Calculated properties

* As1 Na3 (Fm-3m), uniaxially strained by -1% along [110]: optB88-vdW E_strained − E_unstrained 0.202 meV/atom, uniaxial tensile stress (negative in compression) -0.298 GPa
* Ge2 Hf1 O8 Si1 (C2/m): DFT (PBE) (remark: doubtful: it includes the strain energy of another functional's geometry) enthalpy of formation -2.3 eV per atom
* Br5 Eu1 Gd1 (C2/c): PBE+U average volume per atom 30 Å3/atom
* Be2 Cl1 In1 N2 (P-6m2): PET-OMAD-S+D3(BJ) (machine-learned potential) enthalpy of formation -0.5 eV per atom
* Ge1 O2 Sn1 (P4/nmm), uniaxially strained by +2% along [110]: PBE0@PBE calculated minimum direct band gap 3.260 eV
* antiferrodistortive SrTiO3, under biaxial strain of +0.75% in the (001) plane: rigid-ion Morse (force field) (remark: doubtful) average volume per atom 12 Å3/atom; vs measured: unstrained SrTiO3 (I4/mcm): volume 11.84 Å³/atom (diffraction)
* La2 O3 (P6/mmm), +2% equibiaxial strain in (0001), other strain components zero: DFT (PBEsol) (remark: without LO-TO splitting) highest-frequency Γ mode without LO–TO splitting 545 cm-1; vs measured: unstrained La2 O3 (P-3m1): highest zone-centre phonon 408 cm⁻¹ (single crystal, Raman spectroscopy)
* B20 RuSi: hybrid DFT (HSE06) calculated minimum direct band gap 0.849 eV; vs measured: band gap 0.26 eV (electrical transport)
* Co4MgGe (P-6m2): DFT (PBE) density of electronic states g(E) within roughly 0.2 eV on either side of the Fermi level 1.685 states/eV per atom, spin polarization near E_F -59.39 %, largest local spin magnetic moment μ_spin 1.356 μB
* InBi (Pmmn): vdW-DF2 (remark: doubtful) energy relative to the F-43m phase 70.41 meV/atom
* InGa3AlN5 (Cm): DFT (PBE) (remark: doubtful) harmonic mean of the directional hole effective masses 0.381 m0
* Co1 Pd2 Pt1 Si4 (Pm): DFT (PBE) mass per unit volume 8.443 g/cc, mean nearest-neighbor separation 2.370 angstrom, cell length a 5.489 angstrom, b 3.447 angstrom, unit-cell edge length c 6.020 angstrom, cell angle beta (conventional cell) 90.33 °